Computed values

According to DFT (PBEsol), orthorhombic NiPtGeSi (space group Pmc2<sub>1</sub>, No. 26) (biaxially strained by -1% in the (001) plane) has a calculated band gap of 0.00 eV. According to PBE0@PBE, B1 cesium iodide has a calculated band gap of 5.71 eV. As measured, CsI (Pm-3m) has a band gap of 6.4 eV. At the DFT (PBEsol) level, cubic SRO shows a calculated band gap of 0.00 eV. Measurements on SrRuO3 (Pnma) find a band gap of 0 eV (a metal, no gap). According to HSE03, hexagonal ordered CoSe<sub>0.5</sub>S<sub>0.5</sub> (space group P-6m2, No. 187) has a calculated band gap of 0.00 eV. According to hybrid DFT (HSE06), orthorhombic Ti<sub>2</sub>LuNaO<sub>6</sub> (space group Amm2, No. 38) has a calculated band gap of 4.04 eV. At the r2SCAN+rVV10 level, orthorhombic AlGaNAs (space group Pmm2, No. 25) ((001) in-plane biaxial strain of +2.25%, no out-of-plane cell relaxation) shows a calculated band gap of 0.00 eV. At the DFT (PBE) level, MgZnO2 (space group Pmn21) (+2% biaxial strain in the (001) plane) shows a calculated band gap of 1.92 eV. As measured, Mg0.5Zn0.5O (alloy) has a band gap of 4.5 eV (film). At the HSE06@PBE level, Pb2AlNbO6 (space group Pmm2) (-0.75% biaxial strain in the (001) plane) shows a calculated band gap of 2.88 eV. According to DFT (PBEsol), a free-standing 2D crystal of ZrS<sub>2</sub> (zirconium disulfide) has a calculated band gap of 1.12 eV. According to HSE03, rhombohedral ScAlO<sub>3</sub> (scandium aluminate) (space group R-3, No. 148) has a calculated band gap of 6.21 eV. According to PBEsol0, trigonal AlGaInAs<sub>3</sub> (space group P3m1, No. 156) has a calculated band gap of 1.41 eV. According to HSEsol, rhombohedral ordered Sn<sub>0.3</sub>Si<sub>0.7</sub> (space group R3m, No. 160) (biaxially strained by -2.4% in the (0001) plane) has a calculated band gap of 0.38 eV. According to hybrid DFT (HSE06), trigonal Ga<sub>3</sub>AlPb<sub>4</sub>Si<sub>4</sub>H<sub>4</sub> (space group P3m1, No. 156) has a calculated band gap of 0.00 eV. At the DFT (PBEsol) level, rhombohedral Zn<sub>4</sub>CdSeTe<sub>4</sub> (space group R-3m, No. 166) shows a calculated band gap of 0.00 eV. According to HSE06@PBE, trigonal ordered MoSe<sub>1.5</sub>Te<sub>0.5</sub> (space group P3m1, No. 156) (biaxially strained by -2.25% in the (0001) plane) has a calculated band gap of 1.08 eV. Experiment gives MoSe1.5Te0.5 (alloy, P63/mmc) an optical gap of 1.42 eV (1 layer, photoluminescence peak). At the r2SCANh level, trigonal ScGe<sub>2</sub>SbS<sub>5</sub> (space group P3m1, No. 156) shows a calculated band gap of 1.21 eV. At the DFT (PBEsol) level, rutile-type nickel(II) fluoride (biaxially strained by -2.4% in the (001) plane) shows a calculated band gap of 1.14 eV. When unstrained NiF2 (P42/mnm) is measured, the band gap is 9.0 eV. At the PBEsol0 level, tetragonal PbCsBr<sub>2</sub>Cl (space group P4/mmm, No. 123) (biaxially strained by +0.8% in the (100) plane) shows a calculated band gap of 3.22 eV. When unstrained PbCsBr2Cl (alloy, Pnma) is measured, the band gap is 2.59 eV. According to hybrid DFT (HSE06), tetragonal WSe<sub>3</sub> (tungsten triselenide) (space group P-42<sub>1</sub>m, No. 113) (biaxially strained by +0.8% in the (001) plane) has a calculated band gap of 0.75 eV. According to hybrid DFT (HSE06), PbFCl (space group P63/mmc) (+1% uniaxial strain along [0001], other dimensions held) has a calculated band gap of 4.58 eV. Experiment gives unstrained PbFCl (P4/nmm) a band gap of 5.2 eV (single crystal, reflection spectroscopy). According to DFT (LDA), trigonal Ge<sub>2</sub>SbAsTe<sub>5</sub> (space group P3m1, No. 156) (biaxially strained by -1.5% in the (0001) plane) has a calculated band gap of 0.15 eV. According to HSE06@PBE, orthorhombic ordered W<sub>0.5</sub>Mo<sub>0.5</sub>O<sub>3</sub> (space group Pmm2, No. 25) ((001) in-plane biaxial strain of +2.4%, no out-of-plane cell relaxation) has a calculated band gap of 1.73 eV. According to DFT (PBEsol), tetragonal Cu<sub>6</sub>NiPt (space group P4/mmm, No. 123) (biaxially strained by +1.5% in the (001) plane) has a calculated band gap of 0.00 eV. At the HSE06@PBE level, MgZnSi2O6 (space group Cm) shows a calculated band gap of 5.61 eV.